| Formula | Symmetry | lab value | Theory | Average volume per atom [A^3/atom] |
|---|---|---|---|---|
| Sb₆TeO₁₂ | R3̄ | - | rev-vdW-DF2 | 15.8 |
| MgAg₃ | P6₃/mmc | MgAg3 (Pm-3m): volume = 17.34 Å³/atom (diffraction) | PBEsol | 17.0 |
| BaSrBi | P4/nmm | - | PET-OMat-S (machine-learned potential) | 43.6 |
| TiSiO₄ | P6₃mc | - | SevenNet-l3i5+D3(BJ) (machine-learned potential) | 20.8 |
| Ba₆NiAu | P3̄1c | - | MACE-MPA-0 (machine-learned potential) | 51.0 |
| Co₈Fe₄SiGe₃ | Pm3̄m | - | LAK | 11.9 |
| Ga3N2P | Cmc21 | - | r2SCAN+D4 | 13.7 |
| Be2Ge2PSbAs2 | C2 | - | MACE-MPA-0+D3(BJ) (machine-learned potential) | 20.0 |
| Ir₂PbGe | Pmc2₁ | - | LDA | 18.1 |
| Hf₃RhCo₂ | Cmmm | - | PBEsol | 15.6 |
| Sn₂GeSi | Ama2 | - | PET-OMat-S (machine-learned potential) | 29.0 |
| Zr₄Ta₂SiC₄ | C2/m | - | r2SCAN | 14.6 |
| BaTa₂S₆ | C2/m | - | PBEsol | 26.2 |
| Mg₂Ni₃As | P6₃/mmc | - | r2SCAN | 13.4 |
| Ta2Ti3WRu6 | Immm | - | HISS | 14.7 |
| Sc2Te3 | R-3 | Sc2Te3 (Fddd): volume = 29.41 Å³/atom (298 K, diffraction) | WC | 29.1 |